Simulation summary

crystal  symmetry  functional  cell volume per atom [Å3/atom]  measured
RbKCd₂P₂  P3̄m1, trigonal  r²SCAN  28.9  -
Cs3TlK4S4  Pm  GGA-PBEsol  32.9  -
K₄Ta₃BiO₁₂  Im3̄m, cubic  GGA-PBEsol  13.1  -
CsAgO  I4/mmm, tetragonal  GGA-PBEsol  26.2  volume 26.96 Å³/atom (diffraction)
CsRbPdH₄  P4̄n2, tetragonal  r²SCAN  22.9  -
BaZnGe  P6₃/mmc, hexagonal  r²SCAN  27.6  volume 27.68 Å³/atom (diffraction)
Y₂CN₂O₂  P3̄m1, trigonal  GGA-PBEsol  13.7  -
Ti₂MoCo₂IrSi₃  Pm, monoclinic  GGA-PBEsol  13.1  -
K₄Au₄SeS₇  Imm2, orthorhombic  HSE  25.9  -
URuB4  Cmmm  SevenNet-0 (machine-learned potential)  10.2  -
Zr2NiPt  Pmc21  GGA-PBEsol  17.5  -
Cu₂I₄BrCl  Pm, monoclinic  r²SCAN  31.7  -